Computed values

formula	space group	case	method	remark	average volume per atom [Å³ per atom]	experiment
TiMnTe<sub>8</sub>	P422	-	LDA	-	27.9	-
Pd2Pt6Si	Immm	-1% uniaxial strain along [010]	PBEsol	-	14.5	-
Y2CF2	P-3m1	-	SevenNet-0 (machine-learned potential)	-	15.1	-
Mg<sub>4</sub>MnSe<sub>4</sub>Te	I-4	-	PBEsol	-	27.0	-
VTi<sub>5</sub>C<sub>6</sub>	C2/m	-	PBEsol	-	9.7	-
Co7GeSi6	P4/mmm	-	MACE-MPA-0 (machine-learned potential)	-	10.7	-
C3H5N9	P-1	+1% biaxial strain in the (001) plane	PET-OMat-S+D3(BJ) (machine-learned potential)	-	10.1	unstrained C3H5N9 (P-1): volume = 9.92 Å³/atom (150 K, diffraction)
rocksaline MgWN<sub>2</sub>	-	-	HSE06	-	9.6	-
hexachlorobenzene (C<sub>6</sub>Cl<sub>6</sub>)	-	-	HSE06+D3(BJ)	-	18.6	-
Sc<sub>6</sub>CoNi	Pmmm	uniaxial strain ∥ [010]: -2.4%	PET-OMat-S (machine-learned potential)	-	20.2	-
Nb<sub>4</sub>InSnC<sub>2</sub>	P-6m2	-	HSE06	-	15.6	-
Ba<sub>2</sub>HgAs<sub>2</sub>	Cmc2<sub>1</sub>	(001) biaxial strain, ε = -1.6%	HSE06	-	32.2	-
BaPdSn<sub>2</sub>	Cmcm	-	r2SCAN	-	28.1	-
strontium manganite	R-3c	-	PBEsol	not the ground state	10.8	SrMnO3 (P63/mmc): volume = 11.64 Å³/atom (diffraction)
TiCrB4	P6/mmm	-	r2SCAN	-	8.0	-
Al<sub>7</sub>PAs<sub>4</sub>Sb<sub>2</sub>	R3m	-	PBEsol	-	24.2	-
Pb<sub>3</sub>SnZn<sub>2</sub>Te<sub>6</sub>	P3m1	-	PET-OMat-S (machine-learned potential)	-	32.4	-
1T-TiTe2	P-3m1	-1% uniaxial strain along [11-20]	r²SCAN+D3(BJ)	-	26.9	unstrained TiTe2 (P-3m1): volume = 26.76 Å³/atom (diffraction)
TlInAl<sub>2</sub>Po<sub>4</sub>	P4/nbm	-	HSE06	-	33.3	-
CrNbCN	P4/mmm	-	SevenNet-l3i5 (machine-learned potential)	-	10.2	-
Sc<sub>8</sub>Ru<sub>6</sub>CoRh	Cmmm	-	PBEsol	-	15.8	-
GaAlSe<sub>2</sub>	P-6m2	-	r²SCAN+rVV10	-	24.8	-
Mo<sub>2</sub>NbSnS<sub>8</sub>	Amm2	-	rVV10	-	20.4	-
GeSi<sub>5</sub>	P2/c	-	LDA	-	20.2	-
krypton	Im-3m	-	HSE06+D3	-	56.5	-
InSnCu<sub>2</sub>	P-6m2	-	PET-OMat-S (machine-learned potential)	-	19.2	-
bismuth nickelate	Pm-3m	-	PBEsol	-	10.7	-
MoAl<sub>5</sub>	R-3c	-	HSE06	-	15.2	volume = 15.47 Å³/atom (diffraction)
Sr<sub>2</sub>Ni<sub>6</sub>Sn	C2/m	-	SOGGA11	-	18.8	-
Al<sub>4</sub>SbAs<sub>3</sub>	Amm2	-	MACE-MPA-0 (machine-learned potential)	-	24.7	-
cubic SrSnO3	Pm-3m	-	HSE06	-	13.4	SrSnO3 (Pnma): volume = 13.07 Å³/atom (diffraction)
Fe<sub>2</sub>AlSi	P4/mmm	-	r2SCAN	-	10.8	-